Calculated properties

crystal & space group & experimental value & theory & result \\
\hline
LaPdAgAu & R3m, No. 160 & - & DFT-r2SCAN & unscreened plasma energy of free electrons 4.20 eV; least unscreened plasma energy over polarisations 2.89 eV; lowest plasmon 10.08 eV; plasmonic quality −ε1/ε2 at 633 nm 0.25; sunlight absorbed by an opaque piece 42 %; daylight through a 10 nm film 37 % \\
Rb3Hg2Br7 & Cmmm & - & r2SCAN+rVV10 & formation energy -1.24 eV/atom \\
Ag₂C₂O₅ & P1, No. 1 & - & DFT-r2SCAN & electron effective mass 0.62 m_e \\
GaAl3N4 & Cm & Al0.75Ga0.25N (alloy, wurtzite, P63mc): band gap = 5.25 eV (film, 300 K, deep-UV photoluminescence) & DFT-HSE06 & calculated least direct gap 4.89 eV; calculated band gap with spin-orbit coupling 4.89 eV \\
C8H12MgN2O8 & P21/c & - & r2SCAN+SOC & valence spin splitting 0.00 meV; valence spin splitting coefficient α 0.00 eV Å; conduction spin splitting 0.00 meV; conduction spin splitting coefficient α 0.00 eV Å \\
HfPtGa & P6̄2m, No. 189 & - & DFT-r2SCAN & states at the Fermi level 0.18 per eV per atom \\
KGaNpO₅ & C2/c, No. 15 & - & DFT-r2SCAN & electron density of states mass 3.6 m_e; effective density of conduction states at 300 K 1.7e+20 per cm³; distance to the next conduction band of its spin 0.00 eV; hole density of states mass 43 m_e; effective density of valence states at 300 K 7.2e+21 per cm³; distance to the next valence band of its spin 0.00 eV \\
L12 MnNi₃ & Pm3̄m, No. 221 & - & DFT-r2SCAN & mean Bader basin volume (Mn) 10.0 Å³; mean Bader basin volume (Ni) 11.6 Å³ \\